compound; symmetry; system; method; calculated energy gap [eV]; experiment
V₄Al₃; I4/mmm, no. 139; -; HSE06; 0.00; -
CaPbCl₂I₂; P-1, no. 2; -; rVV10; 2.94; -
CsYSeTe; R3m, no. 160; -; r²SCAN+D3(BJ)-ATM+SOC; 1.43; -
K₂ZnSnSeTe₃; Cm, no. 8; -; vdW-DF2; 0.00; -
PbCd₂Te₃; Pmn2₁, no. 31; -; HSE06; 1.83; -
MgTiCuZn; F-43m, no. 216; 5 GPa; PBEsol; 0.00; -
Cu₆SnSb; Fm-3m, no. 225; -; HSE06; 0.00; -
ordered Si₀.₂₅Ge₀.₇₅O₂; C2, no. 5; -; HSE06; 5.73; -
ordered Sn₀.₂₅Ge₀.₇₅; R3m, no. 160; (0001)-plane biaxial strain: -0.5%; r²SCAN; 0.00; -
MgBi₂ZrO₆; R-3, no. 148; -; DD-RSH-CAM; 4.46; -
CoNiCuIn; Pmmm, no. 47; -; r²SCAN+rVV10; 0.00; -
InAl₂As₃; Imm2, no. 44; 4 GPa; LDA; 1.20; -
MgSiO₃; Ibam, no. 72; -; HSE06; 6.15; MgSiO3 (enstatite, Pbca): band gap 8.8 eV (300 K, normal-incidence specular reflectance)
LiAuMoO4; I-4; -; HSE06; 2.94; -
Ba2MgN6C6O6; R-3; -; r²SCAN; 4.75; -
B₂NAs; Pmn2₁, no. 31; -; HSE06; 0.50; -
LuCoC₂; Amm2, no. 38; -; r²SCAN+rVV10; 0.00; band gap 0 eV (a metal, no gap)
Ru5Cu; P-6m2; -; r²SCAN; 0.00; -
Na₆Ga₂As₃P; Cm, no. 8; with the lattice vectors of Na₆Al₂As₃P; HSE06; 1.51; -
MnPdO₄; P-1, no. 2; -; r²SCAN+rVV10; 1.35; -
Ca2Ta2O7; Fd-3m; -4.5% uniaxial strain along [111], other dimensions held; B3LYP+SOC; 3.97; -
ordered Hf₀.₅Zr₀.₅B₂; P6/mmm, no. 191; -; mBEEF; 0.00; -
Ta₆PdSb; Pm-3, no. 200; -; HSE06; 0.00; -
Al₂ZrO₅; Cmcm, no. 63; -; DSH; 8.22; -